Compound, Symmetry, System, Method, Result, experiment
NbCo₂, #194, -3% biaxial strain in the (10-10) plane, PET-OMat-S (machine-learned potential), atomic volume 12.2 Å3/atom, unstrained NbCo2 (Fd-3m): volume 12.95 Å³/atom (diffraction)
Pt₄Cu₃, #139, -, DFT-r2SCAN, wavenumber of the lowest-lying optical phonon at the Brillouin zone centre (negative if imaginary) 52.29 1/cm, -
PtCoGa, #12, -, DFT-r2SCAN, average DOS within approximately ±0.2 eV of the Fermi level 0.563 states/eV per atom; spin polarization near the Fermi level -53.23 %; largest local spin magnetic moment μ_spin 1.693 Bohr magnetons, -
GeO, #62, -, rev-vdW-DF2, B0 29 GPa, -
In₅GaP₆, #156, -, WC, hole eff. mass (directional harmonic avg.) 0.131 mₑ, -
In3GaAs3Sb, Amm2, -, MACE-MPA-0 (machine-learned potential), ΔEf -0.22 eV per atom, -
Cu₂CoCrO₄, #164, spins up-up-down, DFT-HSE06, calculated energy gap 2.48 eV, -
HfCo4Ge6, I-42m, "+1% uniaxial strain along [110], other dimensions held", DFT (LDA), average DOS within approximately ±0.4 eV of the Fermi level 0.524 states/eV per atom, -
InGaPAs, Pmm2, -, DFT-r2SCAN, hole eff. mass (directional harmonic avg.) 0.136 mₑ, -
Ru4RhNi, P3m1, at 2.5 GPa, DFT-PBEsol, calculated energy gap 0.00 eV, -
TaNb₂WC₄, #160, -, DFT-HSE06, ΔEf -0.47 eV per atom, -
AuCdGa₂, #63, -, DFT-HSE06, calculated energy gap 0.00 eV, -
YScZnIn, F-43m, -, PET-MAD-S 1.6 (machine-learned potential), atomic volume 22.6 Å3/atom, -
B₂PAs, #156, +2.4% biaxial strain in the (0001) plane, DFT-PBEsol, wavenumber of the lowest-lying optical phonon at the Brillouin zone centre (negative if imaginary) 167.6 1/cm; direction-averaged optical dielectric constant 9.565; direction-averaged n(0) 3.093, -
Ti₃TaTl₂C₂, #156, -, PET-MAD-S 1.6 (machine-learned potential), wavenumber of the lowest-lying optical phonon at the Brillouin zone centre (negative if imaginary) 31.23 1/cm, -
Ba₂SnTiO₆, #123, started as Pmm2, DFT-PBEsol, total energy with respect to the P4/mmm structure 0.00 meV atom⁻¹, -